With HISS, we obtain for n-butane (C4H10) (at 3 gigapascals) (remark: doubtful) an orientationally averaged effective hole mass (harmonic average) of 4.786 m_0.

With BEEF-vdW, we obtain for cubic V2CoMg (F-43m) an elastic stiffness constant C12 of 91.24 GPa, an elastic stiffness constant C44 of 48.34 GPa, a largest local magnetic moment (spin contribution) of 1.991 μ_B, a Poisson's ratio (Hill) of 0.325, a polycrystalline longitudinal sound velocity of 5.946 km/s and a transverse sound velocity v_t of the polycrystalline aggregate of 3.030 km/s.

Calculations on tetragonal BeCAs2 (I-42d) with BEEF-vdW yield a calculated band gap of 0.00 eV.

Calculations on tetragonal InMoIr2 (P4/mmm) (in the MgMoIr2 lattice) with DFT-HSE06 yield an average DOS within approximately ±0.2 eV of the Fermi level of 0.337 states/eV per atom and a mean carrier speed at the Fermi energy of 8.184 10⁵ m/s.

With DFT-r2SCAN, we obtain for tetragonal V6IrCo (I4/mmm) a ρ of 8.863 g/cm^3, an average nearest-neighbor distance of 2.559 angstrom, an a of 4.191 angstrom, a c of 11.88 angstrom and an average V-site bond length (first coordination sphere) of 2.721 angstrom.

With MS2, we obtain for cubic RuIr3 (Pm-3m) (remark: doubtful) a mean carrier speed at the Fermi energy of 6.848 10⁵ m/s.

With mBEEF, we obtain for MgScTi4Ni6 (I4/mmm) (-2.4% uniaxial strain along [110]) a calculated band gap of 0.00 eV.

With DFT-PBEsol, we obtain for a two-dimensional crystal of HfO2 an electron effective mass of 1.44 m_0.

Calculations on monoclinic SbAs (C2/c) with rev-vdW-DF2 yield a V/N of 27.0 Å³ per atom. Measurements on SbAs (R-3m) find a volume of 25.35 Å³/atom (diffraction).

With MACE-MPA-0 (machine-learned potential), we obtain for stannite-type CuMn2InSe4 (I-42m) (ε_[110] = -0.5%, uniaxial) a V/N of 25.6 Å³ per atom.

With DFT-PBEsol, we obtain for triclinic Y2SnTe4 (P1) (ordered, space group Cm) a relative energy E_rel (reference: C2/m ordering) of -3.683 meV/atom.

With MACE-MPA-0 (machine-learned potential), we obtain for monoclinic Y4PSe2Te (P2/m) a B_0 of 70 GPa.

Calculations on monoclinic Ti3Te2Se (C2/m) with r2SCAN+D3(BJ) yield an a of 14.83 angstrom, a cell parameter along the b axis of 4.941 angstrom, a c of 6.943 angstrom, a ρ of 6.237 g/cm^3, an average nearest-neighbor distance of 2.661 angstrom and a lattice angle β of the conventional cell of 90.32 °.

Calculations on rhombohedral ordered Mg0.5Zn0.5La2Ag (R-3m) (ε_[0001] = +1%, uniaxial) with PET-OMat-S (machine-learned potential) yield a V/N of 28.7 Å³ per atom.

Calculations on monoclinic La2ScAlO6 (C2/m) with DFT-HSE06 yield a V/N of 12.0 Å³ per atom.

With DFT-PBEsol, we obtain for tetragonal K3In2Br5 (I4/mmm) (-1.2% equibiaxial strain in (100)) (remark: doubtful) an orientationally averaged effective hole mass (harmonic average) of 0.381 m_0.